## PrRbS2 [R-3m, No. 166], -0.75% biaxial strain in the (0001) plane
LDA results
magnetic moment: 0.50 μB per atom

## H4GeNI3 [R3, No. 146]
HSE06+D3 results
remark: doubtful: two programs disagree under rev-vdW-DF2
computed band gap: 2.23 eV

## 1:2 ordered perovskite Nb2NiBa3O9, -1.5% uniaxial strain along [11-20]
r2SCAN results
mean transverse strain: 0.392 %

## MoV2O6 [P-31m, No. 162]
LDA results
magnetic moment: 0.37 μB per atom

## Ti2ZrSrO7 [C2, No. 5]
optB88-vdW results
electron effective mass: 2.02 electron masses

## Cu2Nb2SeS5 [Cm]
SevenNet-0 (machine-learned potential) results
bulk modulus: 76 GPa

## Ag2BeSiTe3S [P1, No. 1]
PET-OMat-S (machine-learned potential) results
shear modulus (Hill average): 18.52 GPa
Young's modulus (Hill average): 49.22 GPa
Poisson's ratio (Hill average): 0.328
longitudinal speed of sound in a polycrystal: 3.692 km/s
transverse speed of sound in a polycrystal: 1.866 km/s
elastic Debye temperature: 210.1 K

## BiGaO [R-3m, No. 166], on the lattice of FeBiO
r2SCAN results
mean distance to the nearest neighbour: 2.401 Å
mean distance from the Ga site to its 4 nearest neighbours: 2.037 Å

## ZnBa3O4 [Amm2, No. 38]
LDA results
remark: doubtful
hole mass (harmonic mean over directions): 2.112 m_e

## BaSbAsO6 [P-31m, No. 162]
mBJ results
remark: doubtful
hole mass (harmonic mean over directions): 3.372 m_e

## PtNi3V6 [Amm2, No. 38], at 4 GPa
r2SCAN results
density of states within about 0.2 eV of the Fermi level: 0.907 states/eV per atom

## Pt2U [Cmcm, No. 63]
PBEsol+SOC results
remark: doubtful
magnetic moment: 0.23 μB per atom

## CaCoZn3 [Pm-3m], on the lattice of BaCoZn3
PBEsol results
mean distance to the nearest neighbour: 2.536 Å
mean distance from the Ca site to its 12 nearest neighbours: 3.311 Å

## Cd2Al3GaS8 [C2]
r2SCAN results
volume: 22.7 Å³ per atom

## CO2 [P42/mnm, No. 136], at 2 GPa
rVV10 results
remark: without LO-TO splitting
highest zone-center phonon: 2279 cm⁻¹
observed: CO2 (alpha-CO2 (cubic), Pa-3): highest zone-centre phonon = 2344 cm⁻¹ (film, 65 K, infrared transmission spectroscopy)

## Ge2N2O [Cmc21, No. 36]
HSE06+BSE results
refractive index at 589 nm with excitons: 2.084
observed: Ge2N2O (phase not stated): refractive index = 1.8 (film, GeO2 layer nitrided by long ammonia anneal)

## C10H16N2O3Se4 [C2/c, No. 15], on the lattice of C10H16N2O3S4
HSE06+D3(BJ) results
remark: without LO-TO splitting
highest zone-center phonon: 3349 cm⁻¹

## V2NbHfN4 [P4/mmm, No. 123]
HLE17 results
magnetic moment: 0.60 μB per atom

## In2Ga2ZnCuO8 [Pm]
r2SCAN results
lattice constant a: 5.818 Å
lattice constant b: 3.363 Å
lattice constant c: 8.569 Å
density: 6.359 g/cm³
mean distance to the nearest neighbour: 1.973 Å
β of the conventional cell: 102.9 °

## Rn [P63/mmc, No. 194]
HSEsol results
computed band gap: 5.99 eV

## AuCuSr4As2 [I4mm, No. 107]
SevenNet-l3i5 (machine-learned potential) results
volume: 28.3 Å³ per atom

## MoV2O8 [Cmm2, No. 35], +0.75% uniaxial strain along [100]
PET-MAD-S 1.6 (machine-learned potential) results
energy relative to the unstrained cell: 0.413 meV/atom
uniaxial stress, positive in tension: 1.341 GPa

## C7H8O2Te [P-1, No. 2], +1.5% uniaxial strain along [010], other dimensions held
HSE06+D3 results
mean distance to the nearest neighbour: 1.201 Å
shortest distance from O to its first shell of neighbours: 1.236 Å
longest distance from O to its first shell of neighbours: 1.423 Å

## RhLaCd2 [Cmcm, No. 63]
r2SCAN results
density of states within about 0.2 eV of the Fermi level: 0.535 states/eV per atom

## AlNb3N2 [P63/mmc, No. 194], -1% biaxial strain in the (0001) plane
PBEsol results
volume: 12.8 Å³ per atom

## MgCd3O [Pm-3m, No. 221]
HSE06 results
density of states within about 0.2 eV of the Fermi level: 0.346 states/eV per atom
elastic constant C11: 60.51 GPa
elastic constant C12: 61.51 GPa
elastic constant C44: 16.34 GPa

## MoHf2Se6 [C2/m, No. 12]
SOGGA results
density of states within about 0.2 eV of the Fermi level: 0.495 states/eV per atom
spin polarisation near the Fermi level: 33.35 %
largest spin moment on one atom: 1.060 μB

## C4H20B4Cl2N2O6 [P-1], at 3 GPa
r2SCAN+D3(BJ) results
lattice constant a: 4.689 Å
lattice constant b: 8.510 Å
lattice constant c: 8.672 Å
density: 1.692 g/cm³
mean distance to the nearest neighbour: 1.149 Å

## SnMg6SSe6 [R3m, No. 160]
SevenNet-0 (machine-learned potential) results
volume: 21.5 Å³ per atom

## NaCs2NF6 [Fm-3m, No. 225]
DD-PBE0 results
computed smallest direct gap: 6.043 eV

## RuRbF6 [R-3m, No. 166]
r2SCAN results
shear modulus (Hill average): 9.07 GPa
Young's modulus (Hill average): 23.86 GPa
elastic constant C11: 44.05 GPa
elastic constant C12: 17.37 GPa
elastic constant C13: 7.40 GPa
elastic constant C33: 42.61 GPa

## ZnSiO3 [Ibam, No. 72], -2% uniaxial strain along [001]
WC results
computed smallest direct gap: 3.723 eV